[LDA] ZrMo2SnSe8 [P2/m], at 1 GPa: density of states N(E) averaged over approximately E_F ± 0.4 eV = 0.470 states/eV per atom
[PET-OMat-S (machine-learned potential)] L12 TiCo3 [Pm-3m]: volume = 11.4 Å³ per atom; vs expt.: volume 11.38 Å³/atom (diffraction)
[LDA] BaSrSTe [R3m]: directionally averaged hole effective mass (harmonic mean) = 0.446 m_e, Voigt–Reuss–Hill shear modulus = 25.87 GPa, Hill-averaged Young's modulus = 65.15 GPa, C11 = 76.35 GPa, C12 = 24.86 GPa
[HSE06+D3] AlSeCl [Pmmn], at 2 GPa: maximum first-shell Cl–neighbour separation r_max = 2.341 angstrom, (V − V_0)/V_0 = -7.029 %
[r²SCAN] GaNbO4 (gallium orthoniobate) [Cmmm]: volume = 10.9 Å³ per atom; vs expt.: GaNbO4 (C2): volume 12.59 Å³/atom (diffraction)
[SOGGA11] Ir4Pt5 [I4/mmm], on the lattice of Co4Pt5: density of states N(E) averaged over approximately E_F ± 0.2 eV = 1.163 states/eV per atom
[HSE06] Mo2Cu3 [P4/nmm]: theoretical VBM–CBM gap = 0.00 eV
[LAK] PtPd2Ga [P4/mmm]: enthalpy of formation = -0.41 eV/atom
[mBEEF] Hg3S2Te [Cc], Cc order (remark: doubtful: it includes the strain energy of another functional's geometry): energy relative to the Imm2 ordering = -1.755 meV atom⁻¹
[WC] MgGeAs2 [I-42d], at 0.5 GPa: average electron effective mass = 0.06 m_e
[r²SCAN] Ge3Se2Te [P2/m]: length of lattice vector a = 7.029 angstrom, unit-cell parameter b = 4.061 angstrom, unit cell dimension c = 9.942 angstrom, ρ_calc = 5.891 g/cm³, average nearest-neighbor distance ⟨d_NN⟩ = 2.846 angstrom, β angle of the conventional unit cell = 90.05 deg
[PBEsol] CsRb2MnO4 [I-4]: average electron effective mass = 1.33 m_e
[PBEsol] Sr4PbO5 [I4/mmm]: volume = 17.0 Å³ per atom
[r²SCAN] MgNiO2 [Pmmm]: net magnetic moment μ = 0.00 μB per atom
[vdW-DF2] Zr2PtS4Se2 [Cm]: theoretical VBM–CBM gap = 0.85 eV
[HSE06] Sn2Ge5Se7 [R-3m], +1.5% biaxial strain in the (0001) plane: theoretical VBM–CBM gap = 0.00 eV
[r²SCAN] ScZr2Rh4Zn [R-3m]: length of lattice vector a = 4.514 angstrom, unit cell dimension c = 22.19 angstrom, ρ_calc = 8.965 g/cm³, average nearest-neighbor distance ⟨d_NN⟩ = 2.728 angstrom
[PBEsol] La4RhLi2In [R-3m]: density of states N(E) averaged over approximately E_F ± 0.2 eV = 0.919 states/eV per atom
[PBEsol] Rb2CdPbTe4 [P42/mcm]: theoretical VBM–CBM gap = 0.00 eV
[r²SCAN] GaAlNSb [Pmc21]: ρ_calc = 5.247 g/cm³, average nearest-neighbor distance ⟨d_NN⟩ = 2.132 angstrom, length of lattice vector a = 3.699 angstrom, unit-cell parameter b = 6.573 angstrom, unit cell dimension c = 6.052 angstrom, average distance from the N site to its 4 nearest neighbors = 2.000 angstrom
[PBEsol] BaPtBiO6 [P312] (remark: doubtful: the average over energy may be far from the value at the Fermi level itself, and can even change the other way): density of states N(E) averaged over approximately E_F ± 0.4 eV = 0.604 states/eV per atom
[PBEsol+DMFT] TiAl7 [Fm-3m]: largest paramagnetic-state d-shell local moment at long times = 0.279 Bohr magnetons, largest instantaneous d-shell magnetic moment = 1.709 Bohr magnetons, quasiparticle mass enhancement = 1.109
[PET-OMat-S (machine-learned potential)] La2CoFeSi4 [Amm2]: minimum optical phonon frequency ω_min at the Γ point (imaginary modes negative) = 106.9 cm^-1
[LDA] AuSbTe2 [Amm2]: density of states N(E) averaged over approximately E_F ± 0.2 eV = 0.396 states/eV per atom, ⟨v_F⟩ = 8.887 10⁵ m/s